{"compound": "Rb3SbTe4", "space_group": "I-43m", "method": "r2SCAN+rVV10", "ρ [g/cc]": 4.47, "decomposition energy (negative if stable) [meV per atom]": 21, "energy of cohesion [eV atom⁻¹]": 2.73}
{"compound": "CaGeN2", "space_group": "Pna21", "method": "GGA-PBEsol", "ρ [g/cc]": 4.34}
{"compound": "KGeBrCl2", "space_group": "Pnma", "method": "r2SCAN+rVV10", "ρ [g/cc]": 3.03, "decomposition energy (negative if stable) [meV per atom]": -7, "energy of cohesion [eV atom⁻¹]": 3.24}
{"compound": "Nd2TiO2Se3", "space_group": "C2221", "method": "r2SCANh", "ρ [g/cc]": 5.93}
{"compound": "CaYSn6", "space_group": "Fm-3m", "method": "r²SCAN", "magnetic moment per atom [μB/atom]": 0.00}
{"compound": "Rb3As", "space_group": "P6_3/mmc", "method": "r²SCAN", "magnetic moment per atom [μB/atom]": 0.00}
{"compound": "LiNbO2F2", "space_group": "C2", "method": "r2SCAN+rVV10", "theoretical min. direct gap [eV]": 3.48}
{"compound": "Ca2ZnN2", "space_group": "I4/mmm", "method": "HSE", "theoretical min. direct gap [eV]": 1.97, "measured": "smallest direct gap = 1.9 eV (crystalline Ca2ZnN2, powder)"}